Calculated properties

pyrite-type MgTe2 was studied in r2SCAN, where its ΔEf equals -0.7 eV per atom.
Within r2SCAN, HfZr4C4 in I4/m is found to have a ΔEf of -0.9 eV per atom.
AgAlSnSe4 in I-4 was studied in r2SCAN+rVV10, where its ΔEf equals -0.6 eV per atom.
Within r2SCAN, HfFeCo4 in F-43m is found to have a ΔEf of -0.2 eV per atom.
Within r2SCAN, trirutile ZnTa2O6 is found to have a ΔEf of -2.8 eV per atom.
Within r2SCANh, Mg2Si2Sb3P in C2 is found to have a ΔEf of -0.2 eV per atom.
Measurements on MoTe2 (P21/m) find a formation enthalpy of -84 kJ/mol (powder, 298.15 K, quoted from O'Hare and Hope). Within r2SCAN+rVV10, 3R-MoTe2 is found to have a ΔEf of -0.3 eV per atom.
Cu2SnSe2S in Cc was studied in r2SCAN, where its ΔEf equals -0.4 eV per atom.
In the lab, InS (Pnnm) shows a formation enthalpy of -138.1 kJ/mol (298.15 K). InS in Pnnm was studied in r2SCAN, where its ΔEf equals -0.7 eV per atom.
When LaCu5 (P6/mmm) is measured, the formation enthalpy is -75.7 kJ/mol (298 K). CaCu5-type LaCu5 in P6/mmm was studied in r2SCAN, where its ΔEf equals -0.1 eV per atom.
Within r2SCAN, TiCrC2 in R-3m is found to have a ΔEf of -0.4 eV per atom.
Within r2SCAN, BaTeO4 in P21/c (no spin) is found to have a ΔEf of -2.0 eV per atom.